Within DFT (PBEsol), orthorhombic CuLaRbO3 in Imm2 (under 2 GPa) is found to have a mean atomic volume of 14.9 Å^3/atom.
Within MACE-MPA-0 (machine-learned potential), monoclinic SnAlCu3Ag3 in Pm (+1.2% equibiaxial strain in (001)) is found to have an E_strain of 0.704 meV per atom and an average in-plane stress (σxx + σyy)/2 (tensile > 0) of 0.611 GPa.
Within DFT (PBE), tetragonal Ca2Hg2AsSb in P4mm is found to have a mean atomic volume of 32.3 Å^3/atom.
Within PET-OMAD-S (machine-learned potential), trigonal AuGa3In2Sb6 in P3m1 is found to have a formation enthalpy of -0.02 eV atom⁻¹.
Within r2SCAN meta-GGA, ZrTaCSi in R3m is found to have a formation enthalpy of -0.59 eV atom⁻¹.
tetragonal GaIn2As3 in I-4m2 (cell parameters taken from In2GaP3) was studied in DFT (PBEsol), where its bulk modulus B0 equals 97 GPa.
Within PBE+D3(BJ), monoclinic Hg2Cd3S2Te3 in Cm (+1.5% equibiaxial strain in (001)) is found to have a mean atomic volume of 31.4 Å^3/atom.
Within GFN1-xTB (tight binding), trigonal Bi4SnTe7 in P-3m1 (+2.4% equibiaxial strain in (0001)) is found to have an E_strain of 5.488 meV per atom and an average in-plane stress (σxx + σyy)/2 (tensile > 0) of 1.254 GPa.
Se in Pm-3m was studied in PBE+D3(BJ) (remark: doubtful), where its D(E) averaged from about 0.2 eV below to about 0.2 eV above EF equals 0.478 states/eV per atom and its mean Fermi speed equals 16.36 10⁵ m/s.
Within PET-OMAD-S (machine-learned potential), orthorhombic ordered W0.25Mo0.75 in Cmmm is found to have a mean atomic volume of 15.4 Å^3/atom.
t-ZrO2 was studied in DFT (PBEsol), where its calculated E_gap equals 3.98 eV. When it is measured, the band gap is 5.8 eV (tetragonal).
rhombohedral ordered CsCl0.5Br0.5 in R-3m was studied in PBEsol+D3(BJ), where its lowest q = 0 optical phonon frequency ν_opt (minus sign if imaginary) equals 53.79 cm^-1.
trigonal HgTe in P3_221 (+1% equibiaxial strain in (0001)) was studied in DFT (PBE), where its electron effective mass m* equals 0.50 m_0. In experiments on unstrained HgTe (zincblende), the electron mass is 0.03 m_e (density-of-states).
Within LDA (VWN), baddeleyite-type HfO2 (-1% equibiaxial strain in (100)) is found to have an electron effective mass m* of 1.48 m_0.
brookite (TiO2) (-1.2% equibiaxial strain in (001)) was studied in rigid-ion Morse (force field), where its mean atomic volume equals 10.6 Å^3/atom. As measured, unstrained TiO2 (Pbca) has a volume of 10.72 Å³/atom (diffraction).
Within DFT (PBEsol), orthorhombic In3Ag in Immm is found to have a D(E) averaged from about 0.2 eV below to about 0.2 eV above EF of 0.385 states/eV per atom.
GeTiO4 in P312 (+1% biaxial strain in the (0001) plane) was studied in HSEsol, where its calculated E_gap equals 5.64 eV.
orthorhombic SnSi2O6 in C222 was studied in PW91, where its mean atomic volume equals 16.6 Å^3/atom.
Within DFT (PBEsol), monoclinic Ga6Se7 in P2_1/m (remark: doubtful: it includes the strain energy of another functional's geometry) is found to have a formation enthalpy of -0.40 eV atom⁻¹.
Within MACE-MPA-0 (machine-learned potential), trigonal Nb2ZrBa3O9 in P-3m1 is found to have a lowest q = 0 optical phonon frequency ν_opt (minus sign if imaginary) of 81.17 cm^-1.
Within GW (G0W0 from PBEsol), orthorhombic Al2InP3 in Imm2 is found to have a calculated smallest valence-to-conduction band gap at the same k-point of 2.315 eV.
trigonal B4N3As in P3m1 was studied in PET-OMAD-S (machine-learned potential), where its formation enthalpy equals -0.49 eV atom⁻¹.
AgAlTe2 in I-42d (+0.8% biaxial strain in the (001) plane) was studied in DFT (PBE), where its lattice parameter along the a axis equals 6.460 Å, its lattice constant c equals 12.12 Å, its density ρ equals 5.124 g/cm³, its mean nearest-neighbour (NN) spacing equals 2.703 Å, its shortest Te–neighbor distance in the first coordination shell equals 2.664 Å and its maximum first-shell bond length around tellurium equals 2.821 Å. Measurements on unstrained AgAlTe2 (chalcopyrite, I-42d) find a = 6.309, c = 11.85 Å (298 K).
tetragonal ordered In0.5Al0.5Sb in P-4m2 was studied in DFT (PBEsol), where its density ρ equals 5.024 g/cm³, its mean nearest-neighbour (NN) spacing equals 2.717 Å, its lattice parameter along the a axis equals 4.484 Å, its lattice constant c equals 6.333 Å and its shortest interatomic distance involving In equals 2.805 Å.